DFT results

With DFT (PBEsol), we obtain for ordered Zr0.5Ti0.5Si (100) [P2_1/m, #11] (5.1 Å film) a surface energy per unit area of 2.0 J m⁻². With r2SCAN meta-GGA, we obtain for neutral phosphorus on the arsenic site (PAs) in In4N2PAs [I-42m, #121] (32-atom cell, from the pure elements) a defect formation energy of -0.2 eV. With DFT (PBE), we obtain for ordered Cd0.5Hg0.5Se0.5Te0.5 (11-20) [R3m, #160] (8.9 Å film) (remark: doubtful: it includes the strain energy of another functional's geometry) a surface energy per unit area of 0.1 J m⁻². With DFT (PBEsol), we obtain for zinc selenide (ZnSe) [I-4m2, #119] (under +1.2% of biaxial strain in the (001) plane) a unit cell dimension a of 4.035 Å and a c of 5.563 Å. With DFT (PBE), we obtain for Ag substituting for Cu (site 1 of 4) in LiCu3In2 [P-3m1] (16.7% Ag) a unit cell dimension a of 4.256 Å, a c of 14.90 Å, an average nearest-neighbor distance at the 8-coordinate dopant site of 2.784 Å and a per-atom volume change ΔV/V0 of 3.401 %. Calculations on CoAgAl2 [P4/mmm] with DFT (PBEsol) yield an E_form of -0.4 eV atom⁻¹. With BLYP, we obtain for ThAl2 (11-20) [P6/mmm, #191] (4.4 Å film) (remark: doubtful: it includes the strain energy of another functional's geometry) a surface energy per unit area of 1.1 J m⁻². With DFT (PBE), we obtain for the (001) facet of cadmium metastannate (CdSnO3) [C2/m, #12] (7.0 Å film) (remark: doubtful: it includes the strain energy of another functional's geometry) a surface energy per unit area of 0.8 J m⁻². Calculations on a copper dopant on a nickel site (CuNi) in Co3Ni2Si10 [P-1, #2] (1 in 4) with DFT (PBE) yield a density of states within about 0.4 eV of the Fermi energy of 0.184 states/eV per atom. Measurements on bulk SiO2 (P42/mnm) find an optical gap of 8.75 eV (single crystal, 290 K, optical absorption threshold). With HSE06@PBE, we obtain for the (0001) surface of alpha-quartz SiO2 [P3221] (9.1 Å film) a calculated minimum direct energy gap of 5.601 eV. With DFT (PBE), we obtain for ordered Cd0.5Zn0.5Se0.5Te0.5 (11-20) [P3m1, #156] (8.7 Å film) a calculated bandgap energy of 1.5 eV. With r2SCAN meta-GGA, we obtain for the (110) facet of thorium (Th) [Fm-3m, #225] (7.0 Å film) an average nearest-neighbour interatomic distance of 3.461 Å, a film thickness (nucleus to nucleus) of 5.035 Å and a smallest interatomic separation of 3.461 Å. With DFT (PBE), we obtain for Fe4Ni (010) [Fmmm, #69] (6.0 Å film) a vacuum work function of 4.8 eV. With SevenNet-l3i5 (machine-learned potential), we obtain for ScTaO4 [Pc] a bulk modulus of 118 GPa. With DFT (PBE), we obtain for Sc2In2AlGaN6 [Pm, #6] a D_calc of 6.151 g/cc, an average nearest-neighbour interatomic distance of 2.179 Å, a unit cell dimension a of 5.537 Å, a length of lattice vector b of 3.178 Å, a c of 7.675 Å and a β angle of the conventional unit cell of 90.19 deg. With r2SCAN meta-GGA, we obtain for TiSi3C4 [P3m1, #156] an average volume per atom of 11 Å^3/atom. Measurements on CsI (Pm-3m) find an ionisation energy of 6.45 eV (photoelectric threshold). With DFT (PBEsol), we obtain for B1 cesium iodide (110) (16.7 Å film) an E_vac − E_VBM of 5.2 eV. Calculations on ordered Ga0.5Al0.5N (11-20) [R3m, #160] (9.4 Å film) with r2SCAN meta-GGA yield a surface energy per unit area of 2.3 J m⁻². With DFT (PBE), we obtain for nonacobalt octasulfide (Co9S8) [I4/mmm, #139] a density of states within about 0.4 eV of the Fermi energy of 0.454 states/eV per atom. Calculations on a sheet of WSSe [R3m] (1 layer) with PBE+D3(BJ) (remark: doubtful) yield a conduction-band effective mass of 0.65 m0. With RPBE, we obtain for the (11-20) facet of gallium(III) telluride (Ga2Te3) [R-3m, #166] (4.1 Å film) (remark: doubtful: it includes the strain energy of another functional's geometry) a surface energy per unit area of -0.1 J m⁻². With DFT (PBEsol), we obtain for the (100) surface of GeSi2 [C2/m] (11.7 Å film, hydrogen-capped) a slab thickness between the outermost non-H nuclei of 9.678 Å and a minimum interatomic distance excluding H atoms of 2.345 Å. Calculations on a neutral H interstitial in MoGeSi [Pnma] (24-atom cell) with DFT (PBE) yield a density of states within about 0.4 eV of the Fermi energy of 0.124 states/eV per atom. Calculations on TiNbO4 (100) [I-4m2, #119] (5.9 Å film) with DFT (PBE) yield a density of states within about 0.2 eV of the Fermi energy of 0.325 states/eV per atom, a spin polarization near the Fermi level of 29.61 % and a highest spin magnetic moment among all atomic sites of 0.184 μB. With DFT-LDA, we obtain for BaBiO2Cl (100) [Cmcm, #63] (8.7 Å film) an E_vac − E_VBM of 4.9 eV. With DFT (PBE), we obtain for Sc2GaAl3N6 [Cm, #8] (remark: doubtful: it includes the strain energy of another functional's geometry) a ΔE_mix vs. R3m GaAlN2 and R3m ScAlN2 of 14.31 meV per atom. Calculations on ordered HfGe0.5Si0.5O4 [I-4, #82] with DFT (PBE) yield a calculated largest energy gap near the Fermi level of 4.693 eV and a calculated electronic gap between occupied and empty levels of 4.693 eV. With PBE0@PBE, we obtain for an atomically thin sheet of ordered GaTe0.5Se0.5 [R3m, #160] (2 layers) (remark: doubtful) an electron affinity χ of 3.3 eV. With RPBE, we obtain for AuCuSn8 [C222, #21] (remark: doubtful) a density of states within about 0.2 eV of the Fermi energy of 0.496 states/eV per atom. With DFT (PBE), we obtain for CeHfN2 (110) [P4/mmm, #123] (9.5 Å film) (remark: doubtful: it includes the strain energy of another functional's geometry) a surface energy per unit area of 0.8 J m⁻². With vdW-DF-cx, we obtain for a neutral missing carbon atom (VC) in SnCSi6 [R3m, #160] (32-atom cell, from the pure elements) (remark: doubtful: it includes the strain energy of another functional's geometry) a defect formation energy of -1.0 eV. Calculations on a sulfur dopant on a nitrogen site (SN) in γ-germanium nitride (1 in 16) with r2SCAN meta-GGA (remark: doubtful: it includes the strain energy of another functional's geometry) yield a substitutional energy of 2.9 eV.